Computed values

L12 Mn3Ge | r²SCAN | bulk modulus B: 84 GPa [expt.: Mn3Ge (hexagonal kagome, antiferromagnetic, P63/mmc): bulk modulus 65.9 GPa (single crystal, 300 K, resonant ultrasound spectroscopy)]